First-principles data

compound & symmetry & case & method & result & observed \\
\hline
ordered In0.5Al0.5S0.375Se0.625 & Pm, #6 & - & PBE+D3(BJ) & formation enthalpy -0.61 eV/atom & - \\
tetradymite-type Sb2SeTe2 & - & 2D form, 3 layers thick & PET-MAD-S 1.6+D3(BJ) (machine-learned potential) & cleavage energy 0.35 J m-2 & - \\
ordered Ga1.5Al0.5O3 & Cm, #8 & - & HSE06@PBE & calculated bandgap energy 4.50 eV & Ga1.5Al0.5O3 (alloy, monoclinic beta, C2/m): band gap 5.15 eV (film, XPS energy loss onset) \\
ordered PbS0.6Se0.4 & R-3m, #166 & - & r2SCAN & formation enthalpy -0.68 eV/atom & - \\